Computed values

formula, space group, case, method, result, expt.
BiAs, "R-3c, no. 167", -, r2SCAN+rVV10, volume 30.4 Å³/atom, -
AgGaTe2, I-42d, -, QSGW, computed band gap 1.64 eV, band gap = 1.36 eV
Sr7CrTa4V4O24, P-42m, -, r2SCAN+U, formation energy -3.13 eV/atom, -
MgZn2-type HfAl2, -, -, DFT (PBEsol), shear modulus 94 GPa; Young's modulus 226 GPa, -
Co2Ga2GeSb, "R3m, no. 160", -, DFT (r2SCAN), bulk modulus 122 GPa, -
KSi2, P-3m1, -, DFT (r2SCAN), computed band gap 0.00 eV, -
K2ZnBe2Te4, "Pnma, no. 62", -, r2SCAN+rVV10, magnetic moment 0.00 μB/atom, -
Mg3Ag5, P-4m2, no spin, DFT (r2SCAN), volume 17.8 Å³/atom, -